First-principles data

Compound & Symmetry & Case & Method & Remark & Result & experiment \\
\hline
HfTi3Si2Ge2 & Pmmm & - & r²SCAN & - & volume per atom 16 Å³ per atom & - \\
AlBN$_2$ & P3m1 & at 16 GPa & PBE0@PBE & - & computed E$_g$^dir 7.690 eV & - \\
In$_3$Ga$_2$AlAs$_6$ & P$\bar{4}$m2 & ε_[100] = +2.4%, uniaxial & GGA-PBEsol & - & computed bandgap energy 0.0 eV & - \\
3C-silicon carbide & - & ε = -1.5% along [001], all other strain components zero & HSE06@PBE & - & computed bandgap energy 2.1 eV & unstrained SiC (3C, F-43m): band gap = 2.39 eV \\
Al$_2$NP & P3m1 & (10$\bar{1}$0) biaxial strain, ε = +1.2% & SCAN & - & strain energy 3.357 meV per atom; mean biaxial stress (tension positive) 3.068 GPa & - \\
PbCdS$_2$ & Cm & - & B3PW91 & - & computed bandgap energy 0.8 eV & - \\
ZrNBr (zirconium nitride bromide) & - & two-dimensional structure, +2% equibiaxial in-plane strain & HSE & - & computed bandgap energy 2.7 eV & - \\
MgCu$_2$O$_3$ & P3m1 & - & GGA-PBE & doubtful & electronic density of states near the Fermi level (within about 0.4 eV) 0.841 states/eV per atom; degree of spin polarisation around E$_F$ -16.04 % & - \\
ordered MoS$_{1.5}$Se$_{0.5}$ & - & two-dimensional structure, +0.5% equibiaxial in-plane strain & GGA-PBEsol & - & average nearest-neighbor distance ⟨d$_{NN}$⟩ 2.412 angstrom; thickness between the outermost atoms 3.261 angstrom; shortest Mo–X distance (X in the first shell) 2.387 angstrom; longest Mo–X distance (X = first-shell neighbor) 2.520 angstrom & - \\
monoclinic ZrO2 & P21/c & +1.6% biaxial strain in the (010) plane, other dimensions held & GGA-PBEsol & doubtful & electron effective mass 1.85 mₑ & - \\
beta-MnO2 & P42/mnm & - & GGA-PBE & not the ground state & volume per atom 10 Å³ per atom & volume = 9.25 Å³/atom (diffraction) \\
ordered Cd$_{0.25}$Hg$_{0.25}$Zn$_{0.5}$S & P3m1 & at 8 GPa & r²SCAN+D3(BJ) & - & direction-averaged hole mass m$_h$ (harmonic mean) 0.434 mₑ & - \\
InS (indium monosulfide) & - & two-dimensional structure & GGA-PBE & - & electron affinity χ 4.5 eV & - \\
CaF2 & P42/mnm & at 2.5 GPa & GGA-PBEsol & - & volume per atom 15 Å³ per atom & CaF2 (Fm-3m) at ambient pressure: volume = 13.58 Å³/atom (diffraction) \\
In$_4$Sn & C2/m & (001) biaxial strain, ε = +1.5% & GGA-PBE & - & volume per atom 28 Å³ per atom & - \\
ordered CdS$_{0.75}$Se$_{0.25}$ & C2/m & (001) biaxial strain, ε = -1% & GGA-PBE & - & electronic density of states near the Fermi level (within about 0.2 eV) 0.060 states/eV per atom; strain energy 1.932 meV per atom; mean biaxial stress (tension positive) -1.240 GPa & - \\